Computed values

Within G0W0+BSE, IF₅ in Cmc2₁, no. 36 (at 1 GPa) is found to have an EB of the lowest-lying direct exciton of 2.561 eV, an optical gap (lowest bright exciton) of 6.119 eV and a n(589 nm) with excitonic effects of 1.533.

SiGeS4 in I-4 (-3% biaxial strain in the (100) plane) was studied in HSE06+BSE, where its EB of the lowest-lying direct exciton equals 0.461 eV, its optical gap (lowest bright exciton) equals 3.410 eV and its n(589 nm) with excitonic effects equals 2.532.

RbCaH₃ in Pm3̄m, no. 221 (+1.6% biaxial strain in the (001) plane) was studied in G0W0+BSE, where its EB of the lowest-lying direct exciton equals 0.687 eV, its optical gap (lowest bright exciton) equals 5.198 eV and its n(589 nm) with excitonic effects equals 1.815.

GeIBr₂ in C2/m, no. 12 (at 3 GPa) was studied in G0W0+BSE, where its EB of the lowest-lying direct exciton equals 0.639 eV, its optical gap (lowest bright exciton) equals 3.554 eV and its n(589 nm) with excitonic effects equals 2.184.

Within HSE06+BSE, Rb2MgCaF6 in Fm-3m is found to have an EB of the lowest-lying direct exciton of 1.413 eV and a n(589 nm) with excitonic effects of 1.524.

Within HSE06+BSE, SrSnZr₂O₆ in R3, no. 146 (at 8 GPa) is found to have an EB of the lowest-lying direct exciton of 0.444 eV, an optical gap (lowest bright exciton) of 3.493 eV and a n(589 nm) with excitonic effects of 2.394.

Within HSE06+BSE, θ-Al₂O₃ in C2/m, no. 12 is found to have an EB of the lowest-lying direct exciton of 0.548 eV, an optical gap (lowest bright exciton) of 6.322 eV and a n(589 nm) with excitonic effects of 1.773. Experimentally, Al2O3 (R-3c) has an exciton binding of 0.13 eV (from a model of the critical points, by vacuum ultraviolet spectroscopy). Experimentally, Al2O3 (sapphire, R-3c) has a refractive index of 1.77 (visible).

Within HSE06+BSE, CaHfSiGeO₇ in P1, no. 1 is found to have an EB of the lowest-lying direct exciton of 0.687 eV, an optical gap (lowest bright exciton) of 5.755 eV and a n(589 nm) with excitonic effects of 1.860.

Within HSE06+BSE, C₄H₅N₃O₂ in P1, no. 1 (+3% uniaxial strain along [100], other dimensions held) is found to have an EB of the lowest-lying direct exciton of 2.851 eV and an optical gap (lowest bright exciton) of 2.290 eV.

Within HSE06+BSE, scheelite SrWO₄ in I4₁/a, no. 88 (+3% uniaxial strain along [110], other dimensions held) is found to have an EB of the lowest-lying direct exciton of 1.888 eV, an optical gap (lowest bright exciton) of 4.540 eV and a n(589 nm) with excitonic effects of 1.924. Experimentally, unstrained SrWO4 (I41/a) has a refractive index of 1.8719 (at 589 nm, along c).

HAlSO₅ in C2/c, no. 15 was studied in HSE06+BSE, where its EB of the lowest-lying direct exciton equals 1.109 eV, its optical gap (lowest bright exciton) equals 7.408 eV and its n(589 nm) with excitonic effects equals 1.622.

Cs2InH4F in P4/mmm was studied in HSE06+BSE, where its EB of the lowest-lying direct exciton equals 0.839 eV.